Experiment gives Co (P63/mmc) at ambient pressure an ordered moment of 1.71 μB (powder, for Co). PBEsol gives alpha-cobalt [#194] (under an applied pressure of 20 GPa) a density of states within about 0.2 eV of the Fermi level of 0.834 states/eV per atom, a spin polarisation near the Fermi level of -48.63 % and a largest spin moment on one atom of 1.570 μB.

r²SCAN predicts that InPN₂ [#156] (lattice fixed to that of InBN₂) has a density of states within about 0.2 eV of the Fermi level of 0.376 states/eV per atom and a mean Fermi velocity of 3.412 10⁵ m/s.

MS2 gives intermetallic MnFePd₆ [#123] (lattice fixed to that of MnFeNi₆) a density of states within about 0.2 eV of the Fermi level of 0.579 states/eV per atom, a spin polarisation near the Fermi level of -1.09 % and a largest spin moment on one atom of 3.512 μB.

PBE gives Cu6InBi [Pmm2] (-1.5% biaxial strain in the (001) plane) a density of states within about 0.2 eV of the Fermi level of 0.301 states/eV per atom, an energy relative to the unstrained cell of 2.460 meV/atom and a mean in-plane stress, positive in tension of -1.442 GPa.

PBEsol predicts that La₂VAlO₆ (lanthanum vanadium aluminum oxide) [#123] has a density of states within about 0.2 eV of the Fermi level of 0.220 states/eV per atom, a spin polarisation near the Fermi level of 73.03 % and a largest spin moment on one atom of 1.460 μB.

r2SCAN+rVV10 gives intermetallic PtAu [#123] (+0.5% (110) biaxial strain) a density of states within about 0.2 eV of the Fermi level of 0.718 states/eV per atom, a mean Fermi velocity of 5.398 10⁵ m/s, an energy relative to the unstrained cell of 0.343 meV/atom and a mean in-plane stress, positive in tension of 0.591 GPa.

r²SCAN predicts that Pt₄SiGe₃ [#107] has a density of states within about 0.2 eV of the Fermi level of 0.163 states/eV per atom.

PBE gives LiOsCa₂O₆ (lithium osmium calcium oxide) [#225] (under an applied pressure of 12 GPa) a density of states within about 0.2 eV of the Fermi level of 0.374 states/eV per atom.

LAK gives PdSnSb2 [R3m] (+0.75% shear strain between [11-20] and [1-100]) a density of states within about 0.2 eV of the Fermi level of 0.367 states/eV per atom and a mean Fermi velocity of 7.511 10⁵ m/s.

PBEsol gives MoOS [#65] (lattice fixed to that of TiOS) a density of states within about 0.2 eV of the Fermi level of 0.621 states/eV per atom.

PBE predicts that Fe2IrPd2Ni3 [Pmm2] (remark: doubtful) has a density of states within about 0.2 eV of the Fermi level of 0.881 states/eV per atom.

PBE predicts that Mn₆SnGe (manganese tin germanide) [#123] (+1.5% axial strain in the [100] direction) (remark: not the ground state) has a density of states within about 0.2 eV of the Fermi level of 1.027 states/eV per atom, a spin polarisation near the Fermi level of -2.52 %, a largest spin moment on one atom of 2.223 μB, an energy relative to the unstrained cell of 1.162 meV/atom and a uniaxial stress, positive in tension of 2.200 GPa.

LAK predicts that Hf₄ZrN₅ (hafnium zirconium nitride) [#139] (+1% (001) biaxial strain) has a density of states within about 0.2 eV of the Fermi level of 0.304 states/eV per atom.

AM05 gives PdH [Fm-3m] a density of states within about 0.2 eV of the Fermi level of 0.240 states/eV per atom and a mean Fermi velocity of 7.593 10⁵ m/s.

optB88-vdW gives Hg₂PF [#160] (under an applied pressure of 3 GPa) a density of states within about 0.2 eV of the Fermi level of 0.173 states/eV per atom.

r²SCAN gives K₂AuF₄ (potassium gold fluoride) [#12] a density of states within about 0.2 eV of the Fermi level of 0.482 states/eV per atom.

PBEsol gives Co2AgCu [R3m] (-1% biaxial strain in the (0001) plane) a density of states within about 0.2 eV of the Fermi level of 0.574 states/eV per atom, a mean Fermi velocity of 4.771 10⁵ m/s, a spin polarisation near the Fermi level of -47.21 %, a largest spin moment on one atom of 1.660 μB, an energy relative to the unstrained cell of 3.060 meV/atom and a mean in-plane stress, positive in tension of -4.016 GPa.

AM05 gives V6OsGe [Pm-3] a density of states within about 0.2 eV of the Fermi level of 0.822 states/eV per atom.

rev-vdW-DF2 gives intermetallic NiAg [#123] a density of states within about 0.2 eV of the Fermi level of 1.200 states/eV per atom, a mean Fermi velocity of 2.883 10⁵ m/s, a spin polarisation near the Fermi level of -53.81 % and a largest spin moment on one atom of 0.293 μB.

PBE gives Ba₂RuTiO₆ (barium ruthenium titanium oxide) [#123] a density of states within about 0.2 eV of the Fermi level of 0.380 states/eV per atom.

PBE predicts that Si₂P₂O [#139] has a density of states within about 0.2 eV of the Fermi level of 0.217 states/eV per atom.

PBEsol predicts that HfTa2C3 [I4/mmm] (-0.8% uniaxial strain along [100]) has a density of states within about 0.2 eV of the Fermi level of 0.286 states/eV per atom, an energy relative to the unstrained cell of 1.061 meV/atom and a uniaxial stress, positive in tension of -3.924 GPa.

rSCAN predicts that BaPdNiAs2 [I-4m2] (+1% biaxial strain in the (110) plane) has a density of states within about 0.2 eV of the Fermi level of 0.662 states/eV per atom.

TPSS gives Ni₄GeSi₃ [#146] (+1.2% (0001) biaxial strain) a density of states within about 0.2 eV of the Fermi level of 0.350 states/eV per atom.